Computed values

r²SCAN, with faces that a learned potential relaxed and DFT didn't predicts that NaCuZrSe3 (Pnma) has an E_f (5 nm NP, from slabs relaxed by MLIP, not DFT) of -1.156 eV atom⁻¹. r²SCAN+rVV10 gives CaHgF4 (#123) an E_form of -3.0 eV atom⁻¹. DFT-r2SCAN predicts that IrGe32Si31 (P-43m) has a rigidity modulus of 54 GPa and an elastic modulus of 134 GPa. DFT-r2SCAN gives NiSn(BO3)2 (#148) (remark: the magnetic order is undecided) a magnetization M of 0.0 Bohr magnetons per atom. DFT-r2SCAN predicts that a (110)-oriented Cd2SeS surface (#122) has a surface energy σ of 0.4 J/m^2. DFT-r2SCAN predicts that Sn3GeO8 (Immm) has an E_form of -1.8 eV atom⁻¹. DFT-r2SCAN gives NaCaYF6 (#143) an E_form of -4.1 eV atom⁻¹. DFT-r2SCAN gives GdPd2Al3 (#191) a r.m.s. velocity on the Fermi surface of 6.35 10⁵ m/s, an intraband plasma frequency for a-axis polarisation of 4.76 eV, a b-axis plasma energy ħω_p of 4.76 eV and a plasma frequency for light polarized along c of 5.05 eV. vdW-DF3-opt2 predicts that Y2I3 (#12) has a magnetization M of 0.0 Bohr magnetons per atom. DFT-r2SCAN predicts that CuGa8(BF4)7F4 (#1) has an incompressibility of 8 GPa. r²SCAN+U+rVV10 predicts that Cr3(PO4)2 (#14) has a rigidity modulus of 46 GPa and an elastic modulus of 121 GPa. DFT-r2SCAN predicts that a (0001)-oriented LaY surface (#160) has a surface energy σ of 0.7 J/m^2. r²SCANh gives Mg2GeSiN4 (#31) a calculated band gap Eg of 3.9 eV. DFT-r2SCAN gives MgAg3Al (#123) a D_calc of 7.31 g/cc, a decomposition energy (negative if stable) of 37 meV/atom, a cohesive energy per atom of 2.88 eV atom⁻¹ and a D(EF) of 0.23 per eV per atom. HSE06+D3 gives LiZnCl3 (Cmc21) a calculated band gap Eg of 5.9 eV. DFT-r2SCAN predicts that the (11-21) surface of LaNi4Cu (P-6m2) has a surface energy σ of 1.7 J/m^2. HSE06+TS (on r²SCAN+D4's structures) predicts that monoclinic GeAs (scheme: MBD-FI, parts: layers) has an interlayer binding energy at the HSE06+TS level of 23.5 meV/Å^2. DFT-r2SCAN predicts that the (110) surface of Ba4Ag4Ge2Te9 (Pbam) has a surface energy σ of 0.4 J/m^2. DFT-HSE06 predicts that MgSc2Zr4O12 (#2) has a calculated min. direct gap of 5.60 eV. DFT-PBEsol predicts that Hf2ZrNi4Si4 (#71) has an E_form of -1.0 eV atom⁻¹. DFT-r2SCAN predicts that the (110) surface of MnFe2Ga3 (P4/mmm) has a workfunction of 4.5 eV. DFT-r2SCAN gives Mg3BN3 (#123) a V/N of 11 A^3/atom. Experiment gives Mg3BN3 (P63/mmc) a volume of 12.46 Å³/atom (diffraction). G₀W₀@r²SCAN, before the exciton predicts that Bi2OSe2 (P4/nmm) has a calculated fundamental gap from G0W0 without electron–hole interaction of 1.23 eV. DFT-HSE06 predicts that Ruddlesden–Popper Ba3Zr2O7 has an n-type Fermi surface complexity factor Nv*K* from HSE06 of 2.8, a HSE06 electron effective mass along the lightest direction of 0.36 m_0, a HSE06 minimum direct CB1–CB2 splitting near the CBM of 0.16 eV, an assured HSE06 conduction-band complexity factor of 2.8, an assured DOS mass md* for electrons from HSE06 of 1.05 m_0 and a min[E_CB2(k) − E_CB1(k)] for k near the CBM (HSE06, up to 5 eV) of 0.16 eV.